DFT results

1. ordered Mg0.5Zn0.5O (C2/m), under 2.5 GPa: SevenNet-0 (machine-learned potential) volume 9.8 Å³/atom
2. ordered Ga0.25Al0.75P0.75As0.25 (R3m), uniaxially strained by +1.2% along [0001]: GFN1-xTB (tight binding) volume 21.8 Å³/atom
3. ordered Sr0.5Ba0.5TiO3 (P4/mmm): AM05 computed smallest direct gap 2.027 eV [expt.: Sr0.5Ba0.5TiO3 (alloy, Pm-3m): smallest direct gap 3.96 eV (film, optical transmittance)]
4. ordered Sr0.5Ca0.5ZrO3 (P4/mmm): LDA+U electron effective mass 0.49 m_e